{"formula": "Pb₂ZrTiO₆", "sg": "Pmm2", "xc": "PBE", "remark": "doubtful", "average electron effective mass [m_0]": 1.16}
{"formula": "Na₂H₂SbCl", "sg": "Pm", "case": "at 4 GPa", "xc": "GLLB-SC", "average electron effective mass [m_0]": 0.18}
{"formula": "wurtzite GaN", "sg": "P63mc", "case": "+1% biaxial strain in the (0001) plane", "experiment": "unstrained GaN (P63mc): electron mass = 0.22 m_e (300 K, experimental literature value)", "xc": "PBEsol", "average electron effective mass [m_0]": 0.16}
{"formula": "ScAlO₃", "sg": "R3c", "xc": "LAK", "remark": "doubtful", "average electron effective mass [m_0]": 3.01}
{"formula": "Pb2Zn2SSe3", "sg": "Pm", "xc": "r2SCAN", "remark": "doubtful", "average electron effective mass [m_0]": 0.27}
{"formula": "CdMgPF", "sg": "P-6m2", "xc": "PW91", "average electron effective mass [m_0]": 0.23}
{"formula": "Sc₃In₃GaN₇", "sg": "R3m", "case": "+1.5% biaxial strain in the (0001) plane", "xc": "PBEsol", "average electron effective mass [m_0]": 0.30}
{"formula": "KAuTe5", "sg": "Ibam", "xc": "PBE", "average electron effective mass [m_0]": 0.35}
{"formula": "AlInGa4P4As2", "sg": "Cm", "case": "+1% biaxial strain in the (100) plane", "xc": "PBE+D4", "average electron effective mass [m_0]": 0.09}
{"formula": "Sn₂GeSiO₈", "sg": "Cmm2", "xc": "PBE", "average electron effective mass [m_0]": 0.22}
{"formula": "Cd₄Zn₄Te₇Se", "sg": "P3m1", "xc": "PBEsol", "average electron effective mass [m_0]": 0.07}
{"formula": "SnZrSi₂O₈", "sg": "P3m1", "xc": "PBE", "average electron effective mass [m_0]": 1.20}
{"formula": "ZrPtS₄", "sg": "P2/m", "case": "+1.5% biaxial strain in the (100) plane, other dimensions held", "xc": "vdW-DF2", "average electron effective mass [m_0]": 0.47}
{"formula": "LaYGa2O6", "sg": "P4/mmm", "case": "at 3 GPa", "xc": "rSCAN", "average electron effective mass [m_0]": 0.57}
{"formula": "SrCaNCl", "sg": "R3m", "xc": "PBE", "average electron effective mass [m_0]": 0.60}
{"formula": "LaAs₃O₈", "sg": "Cm", "case": "at 3 GPa", "xc": "WC", "average electron effective mass [m_0]": 1.39}
{"formula": "15R-SiC", "sg": "R3m", "case": "+1% biaxial strain in the (0001) plane", "experiment": "unstrained SiC (15R, R3m): electron mass = 1 m_e", "xc": "BLYP+D3(BJ)", "average electron effective mass [m_0]": 0.37}
{"formula": "ordered Zr₀.₅Ti₀.₅O₂", "sg": "C2/m", "case": "-1.5% biaxial strain in the (001) plane, other dimensions held", "xc": "PBEsol", "average electron effective mass [m_0]": 0.71}
{"formula": "ScBi₂AlO₆", "sg": "R3", "case": "+1% biaxial strain in the (0001) plane", "xc": "PBE", "average electron effective mass [m_0]": 0.55}
{"formula": "MgZn₂O₃", "sg": "Cm", "case": "-1% biaxial strain in the (001) plane", "xc": "PBE", "average electron effective mass [m_0]": 0.22}
{"formula": "GaAl6PAs6", "sg": "Imm2", "case": "+4.5% shear strain between [010] and [100]", "xc": "PBE", "average electron effective mass [m_0]": 0.37}
{"formula": "ScSbSeTe₂", "sg": "Cm", "xc": "rev-vdW-DF2", "average electron effective mass [m_0]": 0.72}
{"formula": "In₂Al₃BN₆", "sg": "Cm", "xc": "r2SCAN", "average electron effective mass [m_0]": 0.24}
{"formula": "matlockite-type SrFCl", "xc": "LDA", "average electron effective mass [m_0]": 0.52}
{"formula": "K₃NaCr₂O₈", "sg": "P-3m1", "case": "+3% uniaxial strain along [0001], other dimensions held", "xc": "r2SCAN", "remark": "doubtful", "average electron effective mass [m_0]": 5.40}
{"formula": "Pb2O3", "sg": "P21/c", "case": "+3.6% uniaxial strain along [100], other dimensions held", "xc": "PBEsol", "average electron effective mass [m_0]": 1.34}
{"formula": "SrCaAsI", "sg": "Pmm2", "case": "+1% biaxial strain in the (001) plane", "xc": "PBEsol", "average electron effective mass [m_0]": 0.27}
{"formula": "ordered Ge₀.₅Si₀.₅O₂", "sg": "P312", "xc": "r2SCAN", "average electron effective mass [m_0]": 0.58}
{"formula": "CdZnTe2", "sg": "P3m1", "case": "at 1.5 GPa", "xc": "PBEsol", "average electron effective mass [m_0]": 0.08}
{"formula": "ordered Ge₀.₅Si₀.₅P", "sg": "R3m", "xc": "rev-vdW-DF2", "average electron effective mass [m_0]": 0.38}
{"formula": "weberite-type Y₃TaO₇", "sg": "C222₁", "xc": "PBEsol", "average electron effective mass [m_0]": 1.12}
{"formula": "Ge₃Zr₂HfO₉", "sg": "P-3m1", "xc": "PW91", "average electron effective mass [m_0]": 0.57}